First-principles data

formula	symmetry	system	functional	remark	result	expt.
Zn4TeSSe2	I-4	1 + 1 superlattice	MS0	-	hole mass (harmonic mean over directions) 0.299 m_e	-
Sr3Pb3N2Bi2	P-6m2, No. 187	1 + 1 superlattice	r2SCAN	-	calculated band gap 0.0 eV	-
CdZnAs4	F222, No. 22	1 + 1 superlattice	OFR2	-	energy of formation -0.1 eV per atom	-
CuAuCs2TeSe	Cm, No. 8	1 + 1 superlattice	PET-OMat-S+D3(BJ) (machine-learned potential)	-	energy of formation -0.6 eV per atom	-
AuSc	Pmma, No. 51	-	SevenNet-l3i5 (machine-learned potential)	-	volume 20 Å³ per atom	AuSc (Pm-3m): volume = 19.14 Å³/atom (diffraction)
Hf2AuAl	I4/mmm	-	TPSS	-	calculated band gap 0.0 eV	-
MnRb2Cl4	I4/mmm, No. 139	-	r2SCAN	not the ground state	largest spin moment on one atom 4.579 μB; orbital moment of the most magnetic element 0.000 μB	ordered moment = 4.4 μB (tetragonal, for Mn, 4.2 K)
Cd2Zn4NiFe	P4/mmm, No. 123	-	SOGGA	-	density of states within about 0.4 eV of the Fermi level 0.504 states/eV per atom; spin polarisation near the Fermi level -31.53 %; largest spin moment on one atom 2.257 μB	-